* BaTiS4 [C2/c]: GGA-PBEsol (remark: doubtful) hole mass (harmonic mean over directions) 1.061 m_e
* TiCr2S6 [C2/m], +1.5% uniaxial strain along [010]: HSE density of states within about 0.2 eV of the Fermi level 0.313 states/eV per atom, spin polarisation near the Fermi level 37.93 %, largest spin moment on one atom 2.821 μB
* FeVO4 [No. 65]: PET-OMat-S (machine-learned potential) lowest optical phonon at the zone centre (negative if imaginary) -305.3 cm⁻¹
* r-BN [No. 160], applied [1-100]–[11-20] shear of +3%: r²SCAN+rVV10 mean electron effective mass 0.48 electron masses
* InSbSe2 [No. 160], using the InSbS2 cell parameters: HSE calculated band gap 0.00 eV
* Fe2CoGe [No. 123]: rVV10 (remark: without LO-TO splitting) highest zone-center phonon frequency 280 cm⁻¹
* Ba3MgTa2O9 [No. 164]: HISS calculated band gap 5.74 eV
* C14H6Mn2O6 [No. 2], under 1.5 GPa pressure: rVV10 calculated smallest direct gap 2.239 eV
* ordered CdSe0.5Te0.5 [No. 129], +3% uniaxial deformation along [100]: r²SCAN density of states within about 0.2 eV of the Fermi level 0.230 states/eV per atom, energy relative to the unstrained cell 4.047 meV/atom, uniaxial stress, positive in tension 1.771 GPa
* V2GaSi [No. 194]: AM05 volume 14.7 Å³ per atom
* FeCu2Al4 [No. 166], R-3m site ordering, fraction of unlike pairs = 50%: PET-OMat-S (machine-learned potential) bulk modulus 112 GPa
* Co2N [No. 58]: r²SCAN lattice constant a 4.206 Å, lattice constant b 4.559 Å, lattice constant c 2.798 Å, density 8.163 g/cm³, mean distance to the nearest neighbour 1.864 Å, shortest distance from Co to another atom 1.864 Å [lab value: a = 4.606 Å (X-ray powder photographs, on the paper's own axes), density = 7.66 g/cm³ (X-ray density)]
* Ta2IrAl3 [No. 194]: HSE (remark: doubtful: it includes the strain energy of another functional's geometry) formation energy -0.69 eV per atom
* YbGa2P2 [No. 164]: r²SCAN formation energy -0.58 eV per atom
* CsRb2RhO4 [No. 119], -1% uniaxial deformation along [001]: PBEsol+DMFT largest lasting moment of a d shell in the paramagnet 0.671 μB, largest instantaneous moment of a d shell 1.516 μB, mass enhancement of the quasiparticles 1.421
* Ta2NbW2Si4 [C2/m]: r²SCAN density of states within about 0.2 eV of the Fermi level 0.444 states/eV per atom
* NiGe4 [P3121], +1% biaxial strain in the (0001) plane: r²SCAN volume 16.9 Å³ per atom
* CBrN [No. 107]: rVV10 elastic constant C11 6.06 GPa, elastic constant C12 8.13 GPa, elastic constant C13 1.33 GPa, elastic constant C33 87.32 GPa, elastic constant C44 -1.67 GPa
* NbSn2S5Se [P3m1]: DFT-LDA density of states within about 0.2 eV of the Fermi level 0.279 states/eV per atom
* BaAl2ZrO6 [R-3]: RPA@r²SCAN formation energy -3.34 eV per atom
* C6H18B3Cl6N3Ge3 [R3c], on the lattice of C6H18B3Cl6N3Si3: HSE06+D3(BJ) calculated smallest direct gap 6.181 eV
* Nb5VRhNi [No. 25]: PET-OMat-S (machine-learned potential) bulk modulus 187 GPa
* MgRu2CoC [No. 123]: GGA-PBEsol density of states within about 0.2 eV of the Fermi level 0.982 states/eV per atom, shear modulus (Hill average) 134.3 GPa, Young's modulus (Hill average) 338.8 GPa, elastic constant C11 522.0 GPa, elastic constant C12 103.6 GPa, elastic constant C13 117.6 GPa
* ScBi2SeS3Cl [No. 8]: GLLB-SC calculated smallest direct gap 3.406 eV
* InB3N3P [No. 38]: r²SCAN density of states within about 0.2 eV of the Fermi level 0.319 states/eV per atom
* TaWZrS6 [No. 8]: r²SCAN+D3(BJ) density 6.040 g/cm³, mean distance to the nearest neighbour 2.456 Å, lattice constant a 12.36 Å, lattice constant b 3.332 Å, lattice constant c 9.880 Å, β of the conventional cell 118.8 °
* LaNi [No. 194]: r²SCAN+rVV10 density of states within about 0.2 eV of the Fermi level 0.911 states/eV per atom, mean Fermi velocity 3.725 10⁵ m/s
* MgGeZnSe3 [P3m1], at 1 GPa: HSE change in volume -1.391 %
* Sc6AsP2Sb3 [No. 12]: SevenNet-l3i5 (machine-learned potential) volume 22.3 Å³ per atom
* Heusler-type Mn3Si: GGA-PBEsol (remark: doubtful) lattice constant a 5.566 Å, density 7.431 g/cm³, mean distance to the nearest neighbour 2.410 Å, shortest distance from Mn to its first shell of neighbours 2.410 Å, longest distance from Mn to its first shell of neighbours 2.410 Å [lab value: a = 5.722 Å (cubic DO3 (ordered Fe3Al type), powder X-ray diffraction), density = 6.6 g/cm³ (cubic)]
* Sr2Te3 [No. 2]: GGA-PBEsol bulk modulus 29 GPa
* BeCd4S5 [No. 82], (001) biaxial strain, ε_∥ = +2.25%, ε_⊥ = 0: GGA-PBEsol hole mass (harmonic mean over directions) 0.370 m_e, energy relative to the unstrained cell 8.858 meV/atom, mean in-plane stress, positive in tension 2.942 GPa